DFT results

| Compound | Symmetry | System | measured | Functional | Remark | Result |
|---|---|---|---|---|---|---|
| Sr6N2BiAs | Fm-3m | on the lattice of Sr6N2BiSb | - | r2SCAN | - | hole effective mass (harmonic mean over directions) 0.239 mₑ |
| AlP | P6_3/mmc, no. 194 | - | - | WC | - | average volume per atom 19.5 Å³ per atom |
| Cu4CaAs2 | R-3m, no. 166 | +1.2% shear strain between [11-20] and [1-100] | - | PET-OMat-S (machine-learned potential) | - | ΔE vs. the undeformed cell 0.317 meV/atom; stress in shear 0.526 GPa |
| AlLiSe2 | Fdd2, no. 43 | - | - | r2SCAN | - | strong-absorption edge at α = 10 × 10⁴ cm⁻¹ 4.447 eV; reflectivity R(λ = 589 nm) 15.68 %; n at 589 nm 2.311; imaginary part of the refractive index at 589 nm 0.000; n at 193 nm 2.454; imaginary part of the refractive index at 193 nm 2.014 |
| VClBr3 | Pmn2_1, no. 31 | at 0.5 GPa | - | r2SCAN+D3(BJ) | - | spin polarization P close to the Fermi level 100 % |
| AlWTiHf2N5 | Imm2 | - | - | PBEsol+DMFT | - | largest long-lived d-shell local moment in the paramagnetic state 0.190 μB; max. d-shell μ_inst 1.445 μB; mass enhancement m*/m 1.138 |
| TiWPb2O6 | C2/m, no. 12 | - | - | LDA | - | formation energy from the elements -2.33 eV/atom |
| CaZrSO6 | P312 | - | - | r2SCAN | - | theoretical density 3.956 g/cm^3; average nearest-neighbor distance 1.806 Å; lattice parameter a 5.086 Å; lattice parameter c 4.859 Å; avg. NN distance at the S site (6 neighbors) 1.681 Å |
| YZr2Co2 | I4/mmm | - | - | MACE-MPA-0 (machine-learned potential) | - | formation energy from the elements -0.22 eV/atom |
| MnCN2 | P6_3/mmc, no. 194 | - | - | PET-OMat-S (machine-learned potential) | not the ground state | formation energy from the elements -0.10 eV/atom |
| YAlCO | R-3m | - | - | LAK | - | average volume per atom 13.6 Å³ per atom |
| HfO2 | Pmn2_1, no. 31 | +1.12% shear strain between [100] and [010] | unstrained HfO2 (monoclinic, P21/c): smallest direct gap = 5.61 eV (powder, 300 K, diffuse reflectance) | M06-2X | - | theoretical Eg^dir 8.855 eV |
| PbPd6Sb | P4/mmm, no. 123 | - | - | N12 | - | average volume per atom 16.4 Å³ per atom |
| Cd2SeTe | P-4m2 | - | - | HSE06@PBE | - | theoretical Eg^dir 1.212 eV |
| Mg2NbO3 | P-3m1 | on the lattice of Mg2VO3 | - | r2SCAN | - | average nearest-neighbor distance 2.044 Å; avg. NN distance at the Nb site (6 neighbors) 2.245 Å |
| Al3B2Sb5 | I-4m2, no. 119 | - | - | HSE06 | - | theoretical energy gap 0.78 eV |